{"formula": "Hf₂TiS₆", "sg": "#12", "xc": "r²SCAN+rVV10", "ω_max [1/cm]": 363, "highest zone-center longitudinal optical phonon frequency [1/cm]": 363, "first moment of the normalized phonon density of states [1/cm]": 219, "Debye temperature from the mean phonon frequency [K]": 421, "largest gap in the vibrational density of states (VDOS) [1/cm]": 0, "zero-point vibrational energy (ZPVE) [meV per atom]": 40.8}
{"formula": "SrAg₂SiS₄", "sg": "#23", "xc": "r2SCAN meta-GGA", "ω_max [1/cm]": 537, "highest zone-center longitudinal optical phonon frequency [1/cm]": 537, "first moment of the normalized phonon density of states [1/cm]": 197, "Debye temperature from the mean phonon frequency [K]": 378, "largest gap in the vibrational density of states (VDOS) [1/cm]": 97, "zero-point vibrational energy (ZPVE) [meV per atom]": 36.6}
{"formula": "zircon-type LuPO4", "sg": "I41/amd", "xc": "r2SCAN meta-GGA", "ω_max [1/cm]": 1193, "highest zone-center longitudinal optical phonon frequency [1/cm]": 1193, "first moment of the normalized phonon density of states [1/cm]": 482, "Debye temperature from the mean phonon frequency [K]": 924, "largest gap in the vibrational density of states (VDOS) [1/cm]": 302, "zero-point vibrational energy (ZPVE) [meV per atom]": 89.6, "expt.": "Debye temperature = 495 K (as a Hill average, from the elastic constants)"}
{"formula": "B2 AuZn", "xc": "r2SCAN meta-GGA", "ω_max [1/cm]": 170, "first moment of the normalized phonon density of states [1/cm]": 97, "Debye temperature from the mean phonon frequency [K]": 187, "largest gap in the vibrational density of states (VDOS) [1/cm]": 22, "zero-point vibrational energy (ZPVE) [meV per atom]": 18.1, "isochoric specific heat capacity (298 K) [J g⁻¹ K⁻¹]": 0.186}
{"formula": "KLaS₂", "sg": "#166", "xc": "r²SCAN+rVV10", "ω_max [1/cm]": 294, "highest zone-center longitudinal optical phonon frequency [1/cm]": 294, "first moment of the normalized phonon density of states [1/cm]": 158, "Debye temperature from the mean phonon frequency [K]": 303, "largest gap in the vibrational density of states (VDOS) [1/cm]": 0, "zero-point vibrational energy (ZPVE) [meV per atom]": 29.4}
{"formula": "NaBa4B3N6", "sg": "Im-3m", "xc": "r2SCAN meta-GGA", "ω_max [1/cm]": 1706, "highest zone-center longitudinal optical phonon frequency [1/cm]": 1687, "first moment of the normalized phonon density of states [1/cm]": 395, "Debye temperature from the mean phonon frequency [K]": 758, "largest gap in the vibrational density of states (VDOS) [1/cm]": 616, "zero-point vibrational energy (ZPVE) [meV per atom]": 73.4}
{"formula": "AgAlCr4S8", "sg": "F-43m", "xc": "r2SCAN meta-GGA", "ω_max [1/cm]": 423, "highest zone-center longitudinal optical phonon frequency [1/cm]": 416, "first moment of the normalized phonon density of states [1/cm]": 253, "Debye temperature from the mean phonon frequency [K]": 484, "largest gap in the vibrational density of states (VDOS) [1/cm]": 13, "zero-point vibrational energy (ZPVE) [meV per atom]": 47.0}
{"formula": "CaAg2", "sg": "Imma", "xc": "r2SCAN meta-GGA", "ω_max [1/cm]": 193, "first moment of the normalized phonon density of states [1/cm]": 110, "Debye temperature from the mean phonon frequency [K]": 211, "largest gap in the vibrational density of states (VDOS) [1/cm]": 0, "zero-point vibrational energy (ZPVE) [meV per atom]": 20.4, "isochoric specific heat capacity (298 K) [J g⁻¹ K⁻¹]": 0.285}